{"compound": "NaHSeO₄ (sodium biselenate)", "space_group": "P2₁/c, no. 14", "method": "r²SCAN", "mass density [g/cc]": 3.07, "energy relative to competing phases [meV atom⁻¹]": -8, "cohesion energy [eV per atom]": 3.62}
{"compound": "V₂CN", "space_group": "R-3m, no. 166", "method": "r2SCAN+rVV10", "magnetic moment [μB per atom]": 0.00}
{"compound": "ordered Cs₀.₄Rb₀.₆ScO₂", "space_group": "C2/m, no. 12", "method": "r2SCAN+rVV10", "volume per atom [Å^3/atom]": 15.1}
{"compound": "TlBiO₈N₂", "space_group": "Pba2, no. 32", "method": "r2SCAN+rVV10", "magnetic moment [μB per atom]": 0.00}
{"compound": "BiRhTe", "space_group": "P213", "method": "r2SCAN+rVV10", "mass density [g/cc]": 10.45, "energy relative to competing phases [meV atom⁻¹]": -80, "cohesion energy [eV per atom]": 4.06, "expt.": "BiRhTe (pyrite type): density 10.61 g/cm³ (298 K, X-ray density)"}
{"compound": "BAs, doped with 10^18.4 cm⁻³ Be, grown at 900 °C with anion share 1", "method": "Our DFT code (r2SCAN)", "remark": "an upper limit", "log10 of the compensating charge concentration in cm⁻³": 12}
{"compound": "NC–Si–O–Si–CN dimers at +0.5% strain", "method": "Quantum ESPRESSO (PBE, equivalent core)", "core-level shift (CLS) of N 1s [eV]": -1.76, "Si 2p binding energy shift of the left atom [eV]": 1.44, "right-atom Si 2p core level shift [eV]": 1.44}
{"compound": "Cu₂O with 10^18.5 magnesium dopant atoms per cubic centimetre, synthesized at 1100 °C with the anion share set to 1", "method": "Our DFT code (r2SCAN)", "acceptor depth [eV]": 0.145}
{"compound": "PbBr4", "space_group": "P-1", "method": "r2SCAN+rVV10", "mass density [g/cc]": 5.29, "cohesion energy [eV per atom]": 2.40}
{"compound": "Na₃TaO₄ (sodium orthotantalate)", "space_group": "C2/c, no. 15", "method": "r2SCAN+rVV10", "magnetic moment [μB per atom]": 0.00}
{"compound": "GdRb₇O₅", "space_group": "P1, no. 1", "method": "r²SCAN", "remark": "the magnetic order is undecided", "largest atomic magnetic moment [Bohr magnetons]": 6.80, "magnetisation μ_0M [T]": 0.25, "energy of the lowest non-ferromagnetic order relative to the ferromagnetic state [meV per magnetic atom]": 0.0}
{"compound": "PbFCl-type NdSF", "method": "r²SCAN", "volume per atom [Å^3/atom]": 18.0, "expt.": "volume 17.76 Å³/atom (diffraction)"}
{"compound": "AlRu₂Y₂", "space_group": "I4/mmm, no. 139", "method": "r²SCAN", "mass density [g/cc]": 6.70, "energy relative to competing phases [meV atom⁻¹]": 164, "cohesion energy [eV per atom]": 5.23, "D(E_F) [per eV per atom]": 0.70}
{"compound": "Sn₅Au₄Rb", "space_group": "I-4, no. 82", "system": "(110) slab", "method": "r²SCAN", "remark": "perhaps lowered by a distortion", "surface energy σ [J/m²]": 0.38}
{"compound": "TaZrLaO₆", "space_group": "P312, no. 149", "method": "PBE+D3", "magnetic moment [μB per atom]": 0.00}
{"compound": "Zr2PbC", "space_group": "P63/mmc", "method": "r2SCAN+rVV10", "magnetic moment [μB per atom]": 0.00}
{"compound": "MgO/NiO/MgO/Pt(100) system (ε = −1.2%)", "method": "VASP (PBE+U)", "electron work function [eV]": 3.71, "E_ordering [meV]": 79.4, "thickness-integrated film stress [N/m]": -21.6, "W_sep [J/m²]": 0.695}
{"compound": "ZnYCsSe₃", "space_group": "Cmcm, no. 63", "method": "r²SCAN", "hole effective mass in the lightest direction [mₑ]": 0.29, "highest hole effective mass in any crystal direction [mₑ]": 5.91, "valence-band DOS effective mass [mₑ]": 1.28, "separation ΔE between the top valence band and the next lower band at the hole band edge [eV]": 0.13, "minimum splitting between the top two valence bands near the VBM [eV]": 0.06, "absolute VBM offset between spin channels [eV]": 0.00}
{"compound": "MgLaSb", "space_group": "I4/mmm, no. 139", "method": "r²SCAN", "volume per atom [Å^3/atom]": 28.2}
{"compound": "Ga₂O₃ with 10^19.2 magnesium dopant atoms per cubic centimetre, synthesized at 1300 °C with the anion share set to 1", "method": "HSE (33% exact exchange) with charged-cell correction", "acceptor depth [eV]": 1.25}
{"compound": "Zr₄P₅Se₃", "space_group": "P4mm, no. 99", "method": "r2SCAN+rVV10", "enthalpy of formation [eV per atom]": -1.26}
{"compound": "Si: the Si(001) surface with 3 N and 2 H added, structure 74734b", "method": "Our DFT code (PBEsol)", "E_rel (start = 0) [eV]": -0.42}
{"compound": "AlMoB₄", "space_group": "P-3m1, no. 164", "method": "r²SCAN", "volume per atom [Å^3/atom]": 9.1}
{"compound": "GaSb (ε = +1.25%)", "method": "HSE with spin-orbit coupling, exact exchange interpolated by composition", "min(E_X, E_L) − E_Γ [eV]": 0.242}